Computed values

TASK predicts that Fe2TiSr3O9 (space group P4/mmm) (+1.6% uniaxial deformation along [110], cell otherwise fixed) has a magnetic moment per atom of 0.5 μB/atom.

In the lab, unstrained SiSe2 (bulk chain structure of edge-sharing tetrahedra, Ibam) shows a highest zone-centre phonon of 515 cm⁻¹ (Raman). r2SCAN+D3(BJ) gives orthorhombic silicon diselenide ((001) biaxial strain, ε∥ = +3%, ε⊥ = 0) (remark: without LO-TO splitting) a highest Γ-point phonon frequency of 509 cm^-1.

LDA predicts that 2H-tin disulfide (remark: doubtful) has a directionally averaged hole effective mass (harmonic mean) of 0.546 m0.

PBEsol gives Al2Co4FeMo (space group R-3m) an electronic density of states near the Fermi level (within about 0.2 eV) of 0.574 states/eV per atom and a maximum local spin moment of 2.759 μ_B.

PBEsol predicts that Ga5RhFe4 (space group P4/mmm) has a volume per atom of 12 Å³ per atom.

PET-MAD-S 1.6 (machine-learned potential) predicts that WHf2Si2Ge (space group Cmmm) has a wavenumber of the lowest-lying optical phonon at the Brillouin zone centre (negative if imaginary) of 45.22 cm^-1.

PET-OMat-S (machine-learned potential) gives HfBaP2 (space group R-3m) a Hill shear modulus of 44.87 GPa, an E_VRH of 111.9 GPa, a C11 of 124.6 GPa, a C12 of 35.61 GPa, a C13 of 51.61 GPa and a C33 of 139.7 GPa.

PBEsol predicts that IrW5 (space group Cmmm) has an enthalpy of formation of 0.1 eV per atom.